Compound & Space group & System & experiment & Method & Remark & Atomic volume [Å^3/atom] \\
\hline
Ta$_{4}$InTe$_{4}$Se$_{4}$ & F-43m, #216 & - & - & DFT-r2SCAN & - & 26.5 \\
trigonal HfWMo2N4 & P3m1 & P = 10 GPa & - & DFT-r2SCAN & - & 10.1 \\
LiBiO$_{3}$ (lithium bismuthate) & R-3c, #167 & -3% equibiaxial strain in (0001) & - & DFT-PBEsol & - & 11.6 \\
Ca$_{2}$FeP$_{2}$O$_{8}$ & C2/m, #12 & - & - & PBE+U & - & 13.6 \\
PbFCl-type BaFI & - & uniaxially strained by -1.5% along [110] & unstrained BaFI (P4/nmm): volume = 28.74 Å³/atom (diffraction) & PBE+D3(BJ) & doubtful: it relaxed to a cell whose proportions differ from the given one's by over 8% & 28.7 \\
MoN (molybdenum mononitride) & P6$_{3}$/mmc, #194 & -0.8% equibiaxial strain in (0001) & unstrained MoN (P63mc): volume = 10.01 Å³/atom (diffraction) & DFT-PBEsol & - & 9.7 \\
Cu$_{4}$PtNi$_{2}$Al & R-3m, #166 & at a pressure of 6 GPa & - & EAM (force field) & - & 11.8 \\
LaPb$_{2}$TaO$_{6}$ & C2/m, #12 & - & - & DFT-r2SCAN & - & 15.6 \\
monoclinic zirconium oxide & P2$_{1}$/c, #14 & -4.5% equibiaxial strain in (001) & unstrained ZrO2 (P21/c): volume = 11.74 Å³/atom (diffraction) & PET-MAD-S 1.6+D3(BJ) (machine-learned potential) & - & 11.2 \\
CaCd$_{2}$Sb$_{2}$ & P-3m1, #164 & - & volume = 28.44 Å³/atom (diffraction) & PET-MAD-S 1.6 (machine-learned potential) & - & 28.9 \\
tetragonal NdPd2Si2 & I4/mmm & under biaxial strain of +2.4% in the (001) plane & - & DFT-PBEsol & - & 17.5 \\
LaBiAl$_{2}$O$_{6}$ & P-3m1, #164 & - & - & SevenNet-0 (machine-learned potential) & - & 13.4 \\
HfNb2WN4 & Pmm2 & - & - & DFT-PBEsol & - & 10.5 \\
SnGe & Imm2 & +3.6% uniaxial strain along [010] & - & DFT-PBEsol & - & 29.1 \\
SnSi$_{4}$C$_{5}$ & P3m1, #156 & uniaxially strained by +2% along [1-100] & - & GFN1-xTB (tight binding) & - & 11.8 \\
Cs$_{2}$AuBiBr$_{6}$ & P4/mmm, #123 & - & - & MACE-MPA-0 (machine-learned potential) & - & 39.9 \\
SiO$_{2}$ (silicon dioxide) & P6$_{3}$22, #182 & +1.2% equibiaxial strain in (0001) & unstrained SiO2 (P3121): volume = 12.56 Å³/atom (diffraction) & non-SCC DFTB (tight binding) & - & 15.0 \\
TaWSe$_{4}$ & C2/m, #12 & uniaxially strained by +1% along [001] & - & PBE+D3(BJ) & - & 20.6 \\
In$_{2}$BSb$_{3}$ & Imm2, #44 & uniaxially strained by +1.2% along [001] & - & PET-MAD-S 1.6 (machine-learned potential) & - & 28.4 \\
MoWNi & P3m1, #156 & - & - & DFT-r2SCAN & - & 14.3 \\
Sn$_{2}$SSe & R-3m, #166 & - & - & PET-OMat-S (machine-learned potential) & - & 26.4 \\
NiAg & R-3m, #166 & - & - & EAM (force field) & - & 14.6 \\
NiZnSn$_{2}$ & P-3m1, #164 & -1% equibiaxial strain in (0001) & - & DFT-PBEsol & - & 18.4 \\
InGaAlP3 & P3m1 & - & - & DFT-PBEsol & - & 21.9 \\
zincblende cadmium(II) sulfide & F-43m, #216 & uniaxially strained by -3% along [001] & unstrained CdS (F-43m): volume = 24.81 Å³/atom (diffraction) & DFT-PBEsol & - & 24.7 \\
ZnNiSb$_{2}$ & P-3m1, #164 & - & - & PET-OMat-S (machine-learned potential) & - & 20.2 \\
CoNi$_{3}$Si$_{4}$ & Pm, #6 & - & - & DFT-PBEsol & - & 11.8 \\
SrCd$_{2}$Sb$_{2}$ & P-3m1, #164 & - & volume = 30.04 Å³/atom (diffraction) & optB88-vdW & - & 31.8 \\
Rb2WTlF6 & Fm-3m & - & - & PET-MAD-S 1.6 (machine-learned potential) & - & 20.0 \\
Ag$_{3}$As (trisilver arsenide) & P6$_{3}$cm, #185 & - & - & DFT-PBEsol & - & 17.7 \\
WMoTe$_{4}$ & P-6m2, #187 & uniaxially strained by +1.6% along [1-100] & - & vdW-DF-cx & - & 25.3 \\
BAlAsSb & P3m1, #156 & - & - & DFT (LDA) & - & 19.9 \\